According to SOGGA11-X, AgTl3P2Se2 (space group P-4m2) (remark: doubtful: the run may have ended in a false, metastable or unconverged electronic or spin state) has a calculated bandgap of 0.94 eV.
At the HSE06 hybrid DFT level, As6Hf2HgLa2Zn (space group Pm, #6) shows a calculated bandgap of 0.00 eV.
According to HSE06 hybrid DFT, CsIrS2 (space group P-3m1, #164) has a calculated bandgap of 2.23 eV.
According to HSE06 hybrid DFT, Rb3TaTeSePo2 (space group Cm) has a calculated bandgap of 1.95 eV.
At the WC level, Ag3Cd (space group Pm-3m) shows a calculated bandgap of 0.00 eV.
At the DD-r2SCANH+SOC level, NaKAuP (space group Ama2) shows a calculated bandgap of 1.51 eV.
At the HSE06 hybrid DFT level, Pd2Ti (space group I4/mmm, #139) shows a calculated bandgap of 0.00 eV.
According to GW (G0W0 from HSE06), H6Li2O6Pt (space group P-3, #147) has a calculated bandgap of 6.12 eV.
According to HSE06 hybrid DFT, luzonite (AsCu3S4) (ε_[100] = +3%, uniaxial) (remark: doubtful) has a calculated bandgap of 1.14 eV. Measurements on unstrained AsCu3S4 (I-42m) find a band gap of 1.2 eV.
At the DFT (PBEsol) level, AsTeY2 (space group R3m, #160) shows a calculated bandgap of 0.00 eV.
According to AM05, Br6InK2Tl3 (space group C2, #5) ((001) in-plane biaxial strain of +1.5%, no out-of-plane cell relaxation) has a calculated bandgap of 2.65 eV.
According to LMBJ, AuGaZr (space group F-43m, #216) has a calculated bandgap of 0.68 eV.
At the MS1 level, BNbRu (space group P-62m, #189) shows a calculated bandgap of 0.00 eV. In the lab, BNbRu (Pmma) shows a band gap of 0 eV (a metal, no gap).
At the HISS level, Pt6Zn2N (space group Fm-3m) (on the lattice of Ni6Zn2N) shows a calculated bandgap of 0.00 eV.
At the HSE06 hybrid DFT level, GeSi7C8 (space group F-43m) shows a calculated bandgap of 2.31 eV.
At the N12-SX level, Hg4MgSe2Te3 (space group Imm2, #44) shows a calculated bandgap of 0.21 eV.
At the evGW0@r2SCAN level, CdGaAsSe (space group R3m) (on the lattice of CdGaAsS) shows a calculated bandgap of 1.68 eV.
At the rMS-RPBEl level, C2SiTi (space group P6_3mc, #186) (ε_biax = -4.5% in the (10-10) plane) shows a calculated bandgap of 1.17 eV.
At the DFT (PBEsol) level, MoTaV2W2 (space group Amm2, #38) (cell parameters taken from TaNb2W2Mo) shows a calculated bandgap of 0.00 eV.
At the B3LYP level, Cs2NaAlF6 (space group Fm-3m) shows a calculated bandgap of 9.08 eV.
At the PBEsol+SOC level, CuO3Si (space group Pmma, #51) (remark: not the ground state) shows a calculated bandgap of 0.30 eV. In experiments on CuO3Si (dehydrated dioptase, R-3), the band gap is 3.52 eV (powder, 300 K, UV-VIS reflectance).
According to MN12-SX, rocksalt MgTe (under an applied pressure of 1 GPa) has a calculated bandgap of 1.70 eV. Measurements on MgTe (phase not stated) at ambient pressure find a band gap of 3.49 eV.
At the rVV10 level, Cl3Te (space group Cm, #8) (under an applied pressure of 2 GPa) shows a calculated bandgap of 2.36 eV.
At the LC-ωPBE level, AgAsLu2Se2 (space group I-4m2, #119) (cell parameters taken from AgIn2AsSe2) shows a calculated bandgap of 6.41 eV.